BaFeCoAs2 (space group I-4m2), +2.4% biaxial strain in the (100) plane | PBE | density of states within about 0.2 eV of the Fermi level 0.589 states/eV per atom | energy relative to the unstrained cell 10.23 meV/atom | mean in-plane stress, positive in tension 3.372 GPa
SrLaGaO4 (space group I4mm), +1% uniaxial strain along [110] | PET-OMAD-S+D3(BJ) (machine-learned potential) | energy relative to the unstrained cell 0.613 meV/atom | uniaxial stress, positive in tension 1.476 GPa
TaCrP8 (space group C2, no. 5), +1% equibiaxial strain in (001) | PBEsol | density of states within about 0.2 eV of the Fermi level 0.259 states/eV per atom | energy relative to the unstrained cell 3.475 meV/atom | mean in-plane stress, positive in tension 3.541 GPa
Ge3C (space group Cm, no. 8) | PW91 (remark: doubtful: it includes the strain energy of another functional's geometry) | formation energy 0.46 eV per atom
WMo3 (space group P2/m, no. 10), +0.75% equibiaxial strain in (001) | EAM (force field) | energy relative to the unstrained cell 2.648 meV/atom | mean in-plane stress, positive in tension 3.571 GPa
PdNiSi2 (space group P21, no. 4), ε_[001] = -0.75%, uniaxial | PBEsol | calculated band gap 0.00 eV
InAlBi2 (space group P3m1, no. 156) | rSCAN | calculated band gap 0.00 eV
lithium orthogermanate (space group P-1, no. 2) | PBE0@PBE | calculated band gap 6.56 eV
WGe3O8 (space group C2, no. 5) | PBE | volume 17.7 Å³ per atom
Ru2CoNiSi8 (space group Cm, no. 8), ε_[001] = -1%, uniaxial | r²SCAN | longest distance from Ni to its first shell of neighbours 2.383 Å | mean transverse strain 0.366 %
Hg4SSeTe2 (space group Pm, no. 6) | B3PW91 (remark: doubtful: the k-mesh, or the interpolation on it, may be too coarse) | calculated smallest direct gap 0.527 eV
NbTi4N5 (space group R-3m, no. 166) | r²SCAN | density 6.049 g/cm³ | mean distance to the nearest neighbour 2.122 Å | lattice constant a 3.007 Å | lattice constant c 37.28 Å | mean distance from the Nb site to its 6 nearest neighbours 2.210 Å
Zn4TeSeS2 (space group Cm, no. 8) | r²SCAN | hole mass (harmonic mean over directions) 0.362 m_e
SnHfSSe3 (space group P3m1, no. 156) | PET-MAD-S 1.6+D3(BJ) (machine-learned potential) | volume 25.0 Å³ per atom
rutile MgF2 (space group P42/mnm), -1.5% uniaxial strain along [100] | PBE+D3 | volume 11.1 Å³ per atom; vs measured: unstrained MgF2 (P42/mnm): volume 10.87 Å³/atom (diffraction)
NiZnSb (space group F-43m, no. 216) | PBEsol | volume 16.7 Å³ per atom